First-principles data

## Ca4LaBiTa2O12 (P21)
r²SCAN results
maximum directional lattice thermal conductivity at 300 K from the Boltzmann transport equation with r2SCAN: 2.18 W/(m·K)

## MgRu (P4/mmm)
r²SCAN results
incompressibility: 118 GPa

## Mg2TiTaWN5 (P63mc)
r²SCAN results
mass per unit volume: 8.89 g cm⁻³
decomposition energy (negative if stable): 75 meV per atom
cohesive energy per atom: 6.09 eV per atom
electronic DOS g(E_F): 0.15 per eV per atom

## KMgBr3 (Pnma)
HSE results
theoretical minimum direct band gap: 4.81 eV

## AgAuGa2S4 (Pbam)
r²SCANh results
ΔE_f: -0.61 eV per atom

## magnesium tin nitride (P-4m2)
HSE results
theoretical minimum direct band gap: 2.03 eV
mass per unit volume: 5.15 g cm⁻³
decomposition energy (negative if stable): 32 meV per atom
experiment: MgSnN2 (alloy, Fm-3m): band gap = 2.3 eV

## Ta4C3P (P63/mmc), (10-12) surface
r²SCAN+rVV10 results
surface energy per unit area: 2.65 J m⁻²

## Rb3NaLuTaO6 (C2)
r²SCANh results
high-frequency dielectric constant: 3.34
lowest zone-centre optical mode frequency: 52 cm-1
highest zone-centre vibrational frequency including the LO shift: 680 cm-1

## AgGaSi2As4 (I-4)
r²SCAN results
elastic shear modulus: 41 GPa
E: 103 GPa

## Be3Al2GeSe4 (C2)
r²SCAN+rVV10 results
magnetic moment: 0.00 μB/atom

## K2NaAgAl4S8 (P2_12_12_1)
r²SCAN+rVV10 results
elastic shear modulus: 19 GPa
E: 50 GPa

## GdAgTi2O6 (Pmn2_1)
r²SCAN results
remark: the magnetic order is undecided
magnetic moment: 0.70 μB/atom

## ZnTiMoO6 (R3)
r²SCANh results
theoretical E_gap: 3.92 eV

## lutetium oxyhydride (Pnma)
Boltzmann equation in r²SCAN results
Wigner coherence term as a fraction of the total lattice thermal conductivity at 300 K (r2SCAN, Boltzmann transport): 2.00 %
max/min LTC anisotropy at 300 K (DFT-r2SCAN + BTE): 1.19
lowest directional κ_L at 300 K (r2SCAN, phonon BTE): 11.39 W/(m·K)
mean relative spectral width of the phonon modes at 300 K from Boltzmann transport theory at the r²SCAN level: 1.80 %
mean κ_lat at T = 300 K obtained by solving the phonon Boltzmann equation with r2SCAN force constants: 12.61 W/(m·K)
isotropically averaged lattice contribution to the thermal conductivity for a crystallite size of 20 nm at 300 K (DFT, r2SCAN): 4.2 W/(m·K)

## CuMoO2 (R-3m), (0001) surface
r²SCAN+U results
surface energy per unit area: 1.57 J m⁻²

## Hf2Ti3GeO12 (P-1)
r²SCAN results
ΔE_f: -3.22 eV per atom